| formula | space group | case | experiment | method | volume [Å3/atom] |
|---|---|---|---|---|---|
| SrBi2S6 | P-31m | +1% uniaxial strain along [1-100] | - | GGA-PBEsol | 27.3 |
| tetragonal GaCu2Rh | P4/mmm | - | - | LDA | 12.2 |
| orthorhombic PdRb2P2 | Cmcm | - | - | rev-vdW-DF2 | 28.6 |
| A15 AuTa3 | - | - | volume = 17.78 Å³/atom (diffraction) | LDA | 17.0 |
| TaS2 | R-3m | - | TaS2 (Fmm2): volume = 35.06 Å³/atom (diffraction) | r²SCAN+rVV10 | 19.9 |
| orthorhombic Al6CdZn2W3 | Fmmm | - | - | HSE | 15.2 |
| trigonal CuLaMgP2 | P3m1 | - | - | r²SCANh+SOC | 20.6 |
| orthorhombic Cd3SeTe2 | Imm2 | - | - | MS-B86bl | 33.4 |
| rhombohedral BiZn2SbO6 | R-3 | - | - | HISS | 12.9 |
| monoclinic PbSnGe7Si | Cm | - | - | BLYP | 28.5 |
| beta-AuTi3 | Pm-3n | - | volume = 16.54 Å³/atom (diffraction) | PET-OMAD-S (machine-learned potential) | 16.0 |
| monoclinic Pt8La2CaSr | C2/m | - | - | HISS | 22.8 |